formula & symmetry & case & experimental value & theory & remark & atomic volume [A^3/atom] \\
\hline
TiZrO$_4$ & C2/m & - & - & MACE-MPA-0+D3(BJ) (machine-learned potential) & - & 13.6 \\
TaLaBa$_2$O$_6$ & Pmm2 & - & - & PBEsol & - & 17.7 \\
LuGa3 & Pm-3m & - & volume = 18.11 Å³/atom (diffraction) & r2SCAN & - & 18.2 \\
Mo$_4$SSe$_6$Te & Pm & - & - & PBE+D3(BJ) & - & 20.0 \\
HgCd$_4$Mg$_3$Te$_8$ & Pm & - & - & MACE-MPA-0 (machine-learned potential) & - & 36.1 \\
Li$_4$CSe$_6$O & P31m & - & - & MACE-MPA-0 (machine-learned potential) & doubtful: it relaxed to a cell whose proportions differ from the given one's by over 8% & 18.8 \\
Ge$_7$Sn & P3m1 & - & - & PET-OMat-S (machine-learned potential) & - & 25.5 \\
stannite SnCdCu$_2$Se$_4$ & - & - & volume = 24.26 Å³/atom (diffraction) & PET-OMAD-S (machine-learned potential) & - & 24.0 \\
Ga4Al3P3As4 & R3m & - & - & PBE & - & 22.4 \\
Al$_3$In$_3$PAs$_5$ & P3m1 & - & - & LDA & - & 24.4 \\
Sn$_5$Si$_3$ & P3m1 & at 2 GPa & - & PBE & - & 28.7 \\
GaIn$_2$P$_2$As & Imm2 & - & - & PBEsol & - & 24.4 \\
spinel CoNi2S4 & Fd-3m & - & - & PET-OMat-S (machine-learned potential) & - & 14.7 \\
NiFe$_5$Te$_6$ & P-3m1 & - & - & PET-OMat-S (machine-learned potential) & - & 18.3 \\
Ti$_2$Al$_3$ & R-3m & - & - & EAM (force field) & - & 17.3 \\
GaCuOS & P3m1 & - & - & MACE-MPA-0 (machine-learned potential) & - & 15.5 \\
Ga$_2$Ni$_3$Sb$_2$ & C2/m & - & - & PBE & - & 17.3 \\
wurtzite GaSb & P63mc & - & - & PBE & - & 30.0 \\
Ru$_4$GeSi & P-6m2 & at 6 GPa & - & PBEsol & - & 13.1 \\
GeSnSSe & R3m & at 4 GPa & - & PBEsol & - & 21.3 \\
LuYSi$_2$O$_7$ & C2/m & -1% biaxial strain in the (100) plane & - & PET-OMat-S (machine-learned potential) & - & 12.9 \\
AlB$_2$N$_3$ & Cmc2$_1$ & at 16 GPa & - & PET-MAD-S 1.6 (machine-learned potential) & - & 6.9 \\
AlLiF$_4$ & P-43m & - & - & PET-MAD-S 1.6 (machine-learned potential) & - & 11.6 \\
SnSi$_3$ & C2 & - & - & r2SCAN & - & 21.3 \\
β-Si$_3$N$_4$ & P6$_3$/m & - & volume = 10.39 Å³/atom (150 K, diffraction) & PBEsol & - & 10.6 \\
cubic double perovskite InAgCs$_2$I$_6$ & - & - & - & PET-OMAD-S (machine-learned potential) & - & 40.1 \\
InBN$_2$ & P3m1 & - & - & rev-vdW-DF2 & - & 10.5 \\
Ag$_5$In$_3$O$_4$ & C2/m & - & - & LDA & - & 17.9 \\
Al$_3$Ga$_3$AsP$_5$ & P1 & at 1.5 GPa & - & SevenNet-l3i5 (machine-learned potential) & - & 20.8 \\
PbSnNb2O6 & P4/mmm & +2.4% biaxial strain in the (100) plane & - & PBEsol & - & 13.5 \\
VTi$_2$WSi$_4$ & Pmm2 & -0.75% biaxial strain in the (001) plane & - & PBE & - & 14.4 \\
Ti3IrSi4 & Pm & - & - & PET-OMat-S (machine-learned potential) & - & 14.5 \\